| Compound | Space group | Case | measured | Theory | Remark | Result |
|---|---|---|---|---|---|---|
| Co2NiAgAl4 | Pmm2 | at the lattice parameters of Co2NiCuAl4 | - | r2SCAN meta-GGA | - | Debye temperature ΘD from the average sound velocity 554.8 K |
| XeF2 | I4/mmm | - | - | r²SCAN+D3(BJ) | - | computed energy gap 3.2 eV |
| C2ZnN2Se2 | P21/c | - | - | HSE06+D3(BJ) | - | formation enthalpy 0.3 eV atom⁻¹ |
| γ′-Ni3Al | Pm-3m | +1.6% strain along [111], no Poisson relaxation | unstrained Ni3Al (cubic Cu3Au type (L1_2), Pm-3m): ordered moment 0.075 μB (for Ni, magnetisation) | DFT (PBEsol) | - | electronic density of states near the Fermi level (within about 0.2 eV) 0.903 states/eV per atom; average Fermi velocity 2.358 10⁵ m/s; spin polarisation near the Fermi level -39.42 %; largest local magnetic moment (spin contribution) 0.258 Bohr magnetons; strain energy 3.342 meV atom⁻¹; σ (uniaxial, tension positive) 6.010 GPa |
| Rb2CaHgF6 | Fm-3m | - | - | HSE12 | - | mean atomic volume 18 Å3/atom |
| Nb4ZrC4 | I4/m | - | - | MACE-MPA-0 (machine-learned potential) | - | formation enthalpy -0.7 eV atom⁻¹ |
| Ga3B5N5As3 | P3m1 | - | - | r²SCAN+rVV10 | - | mean atomic volume 12 Å3/atom |
| Li2HgSiSe4 | Aem2 | - | - | SCAN+rVV10 | doubtful: it includes the strain energy of another functional's geometry | energy relative to the I-42m ordering 6.143 meV atom⁻¹ |
| Cs2FeBrF6 | I4/mmm | AFM, alternating (110) planes | - | LDA+U | - | largest local magnetic moment (spin contribution) 4.200 Bohr magnetons; relative energy vs. the run started from ferromagnetic order -0.42 meV per Fe atom |
| Fe2Pt | C2/m | at 6 GPa | - | MGGAC | - | computed energy gap 0.0 eV |
| NbC | P-6m2 | uniaxial [0001] strain of +1.6% | unstrained NbC (Fm-3m): volume 11.16 Å³/atom (diffraction) | DFT (PBEsol) | - | mean atomic volume 11 Å3/atom |
| MnAlPb | P4/nmm | - | - | TASK | - | magnetic moment 1.1 μB/atom |